Simulation summary

Calculations on a B substitutional on Ga (site 6 of 6) in In2Ga6P7As (R3m) (1 in 18) with LDA yield a theoretical maximum gap around the Fermi energy of 0.371 eV and a theoretical gap between the highest occupied and lowest unoccupied levels of 0.371 eV. With HSE06, we obtain for SnGaF5 (C2/c) a theoretical maximum gap around the Fermi energy of 4.999 eV and a theoretical gap between the highest occupied and lowest unoccupied levels of 4.999 eV. Calculations on a neutral O vacancy defect in LaZnSbO (R-3m) (32-atom cell) with HSE06 yield a theoretical maximum gap around the Fermi energy of 0.525 eV and a theoretical gap between the highest occupied and lowest unoccupied levels of 0.525 eV. Calculations on a Sn substitutional on In in Sc2InN3 (scandium indium nitride) (Cmcm) (12.5% Sn) with HSE06 yield a theoretical maximum gap around the Fermi energy of 1.729 eV and a theoretical gap between the highest occupied and lowest unoccupied levels of 0.000 eV. With HSE06, we obtain for a Hg substitutional on Cd in MgCdZn4S6 (magnesium cadmium zinc sulfide) (R3) (1 in 4) a theoretical maximum gap around the Fermi energy of 3.118 eV and a theoretical gap between the highest occupied and lowest unoccupied levels of 3.118 eV. Calculations on Si substituting for Ga in GaTaO4 (Pbcn) (1 in 8) with PBEsol yield a theoretical maximum gap around the Fermi energy of 3.032 eV and a theoretical gap between the highest occupied and lowest unoccupied levels of 0.000 eV. In experiments on undoped GaTaO4 (P2/c), the band gap is 4.61 eV (powder, diffuse reflectance). Calculations on a Ge substitutional on In (site 2 of 3) in ZnIn3AsSe4 (P1) (1 in 12) with HSE06 yield a theoretical maximum gap around the Fermi energy of 1.028 eV, a theoretical gap between the highest occupied and lowest unoccupied levels of 0.077 eV, a total spin magnetic moment of the cell of 0.999 μB and a largest local spin magnetic moment μ_spin of 0.150 μB. Calculations on SrCu2O2 (strontium copper oxide) (I41/amd) with HISS yield a theoretical maximum gap around the Fermi energy of 3.768 eV and a theoretical gap between the highest occupied and lowest unoccupied levels of 3.768 eV. Measurements on it find a band gap of 3.3 eV. Calculations on a S substitutional on N in BZrN2Cl (I-4m2) (1 in 10) with PBEsol yield a theoretical maximum gap around the Fermi energy of 2.457 eV and a theoretical gap between the highest occupied and lowest unoccupied levels of 0.000 eV. Calculations on a Na substitutional on Mg in wurtz-stannite MgCu2SiS4 (1 in 4) with HSE06 (remark: doubtful: a hybrid seldom loses a moment, so this one has probably kept a false state from its start) yield a theoretical maximum gap around the Fermi energy of 3.129 eV, a theoretical gap between the highest occupied and lowest unoccupied levels of 0.000 eV, a total spin magnetic moment of the cell of 0.000 μB and a largest local spin magnetic moment μ_spin of 0.000 μB. Experimentally, undoped MgCu2SiS4 (Pmn21) has a band gap of 3.2 eV (powder, UV/Vis/NIR diffuse reflectance). With DD-r2SCANH, we obtain for S substituting for O (site 2 of 3) in BiAlB2O6 (C2) (1 in 24) a theoretical maximum gap around the Fermi energy of 6.567 eV and a theoretical gap between the highest occupied and lowest unoccupied levels of 6.567 eV. Calculations on the neutral Zn self-interstitial in CdZn2STe2 (I-4m2) (30-atom cell) with r²SCAN yield a theoretical maximum gap around the Fermi energy of 1.335 eV and a theoretical gap between the highest occupied and lowest unoccupied levels of 1.335 eV. Calculations on Ba2CoSi2O7 (P-421m) with HSE06 yield a theoretical maximum gap around the Fermi energy of 4.583 eV, a theoretical gap between the highest occupied and lowest unoccupied levels of 4.583 eV and a largest local spin magnetic moment μ_spin of 2.636 μB. With HSE06, we obtain for a Zn substitutional on In in Ag2In2SSe3 (C2) (1 in 8) a theoretical maximum gap around the Fermi energy of 1.104 eV and a theoretical gap between the highest occupied and lowest unoccupied levels of 0.000 eV. With DD-RSH-CAM, we obtain for ZnReF6 (zinc rhenium fluoride) (R-3) a theoretical maximum gap around the Fermi energy of 7.457 eV, a theoretical gap between the highest occupied and lowest unoccupied levels of 7.457 eV and a largest local spin magnetic moment μ_spin of 1.917 μB. Calculations on an Au substitutional on In (site 2 of 2) in gamma-InSe (R3m) (12.5% Au) with HSE06 (remark: doubtful) yield a theoretical maximum gap around the Fermi energy of 0.485 eV. Experiment gives undoped InSe (γ, R3m) a band gap of 1.26 eV (single crystal, 300 K, direct).